Simulation summary

Task: estimate the DFT (PBEsol) result for MgGeN2 (magnesium germanium nitride) (space group R3m) ((0001) plane strained biaxially by +1.5%) (remark: without LO-TO splitting).
Answer: highest phonon wavenumber at q = 0 (without LO–TO splitting) 805 cm^-1

Task: estimate the GFN1-xTB (tight binding) result for h-BN (space group P63/mmc) (+2% biaxial strain in the (0001) plane) (remark: without LO-TO splitting).
Answer: highest phonon wavenumber at q = 0 (without LO–TO splitting) 1140 cm^-1
In experiments on unstrained BN (hexagonal, AA' stacking, P63/mmc), the highest zone-centre phonon is 1366 cm⁻¹ (Raman spectroscopy).

Q: What does PBE+D3(BJ) give for ordered GaSe0.5S0.5 (space group R3m) (remark: without LO-TO splitting)?
A: The highest phonon wavenumber at q = 0 (without LO–TO splitting) is 340 cm^-1.
When GaSe0.5S0.5 (alloy, layered hexagonal, P63/mmc) is measured, the highest zone-centre phonon is 340 cm⁻¹ (Raman spectroscopy).

Q: What does PET-OMAD-S (machine-learned potential) give for SrCaW2Se6 (space group P4/mmm) (remark: without LO-TO splitting)?
A: The highest phonon wavenumber at q = 0 (without LO–TO splitting) is 334 cm^-1.

Q: What does DFT (PBEsol) give for willemite-II silicon nitride (space group I-43d) (+2% [111] uniaxial strain) (remark: without LO-TO splitting)?
A: The highest phonon wavenumber at q = 0 (without LO–TO splitting) is 911 cm^-1.
As measured, unstrained Si3N4 (P63/m) has a highest zone-centre phonon of 1047 cm⁻¹ (Raman).

Q: What does RPBE give for HgMg2Se3 (space group P-3m1) (remark: without LO-TO splitting)?
A: The highest phonon wavenumber at q = 0 (without LO–TO splitting) is 305 cm^-1.

Q: What does SevenNet-0 (machine-learned potential) give for Na5FBr4 (space group I4/mmm) (remark: without LO-TO splitting)?
A: The highest phonon wavenumber at q = 0 (without LO–TO splitting) is 209 cm^-1.

Q: What does DFT (PBE) give for ScNiSb (space group F-43m) (on the lattice of LuNiSb) (remark: without LO-TO splitting)?
A: The highest phonon wavenumber at q = 0 (without LO–TO splitting) is 202 cm^-1.

Q: What does PBE+D3(BJ) give for SnPtS4 (space group C2/m) ((001) plane strained biaxially by +3%) (remark: without LO-TO splitting)?
A: The highest phonon wavenumber at q = 0 (without LO–TO splitting) is 328 cm^-1.

Task: estimate the DFT (PBE) result for MgY2Te4 (space group P-6m2) (remark: without LO-TO splitting).
Answer: highest phonon wavenumber at q = 0 (without LO–TO splitting) 238 cm^-1

Task: estimate the PET-MAD-S 1.6 (machine-learned potential) result for TaWCN (space group Cm) (remark: without LO-TO splitting).
Answer: highest phonon wavenumber at q = 0 (without LO–TO splitting) 610 cm^-1

Task: estimate the SevenNet-0 (machine-learned potential) result for Zr2HfS6 (space group P-3m1) (remark: without LO-TO splitting).
Answer: highest phonon wavenumber at q = 0 (without LO–TO splitting) 269 cm^-1

Task: estimate the GFN1-xTB (tight binding) result for AlIn5N6 (space group Cm) (remark: without LO-TO splitting).
Answer: highest phonon wavenumber at q = 0 (without LO–TO splitting) 473 cm^-1

Q: What does PET-OMat-S (machine-learned potential) give for Mg3SSeTe (space group P3m1) (remark: without LO-TO splitting)?
A: The highest phonon wavenumber at q = 0 (without LO–TO splitting) is 360 cm^-1.

Task: estimate the DFT (PBEsol) result for InScN2 (space group P-4m2) (-1% biaxial strain in the (001) plane) (remark: without LO-TO splitting).
Answer: highest phonon wavenumber at q = 0 (without LO–TO splitting) 599 cm^-1

Task: estimate the PBE+D3(BJ) result for ordered AlAs0.5Sb0.5 (space group R3m) (+4.5% shear, axes [1-100] and [0001]) (remark: without LO-TO splitting).
Answer: highest phonon wavenumber at q = 0 (without LO–TO splitting) 361 cm^-1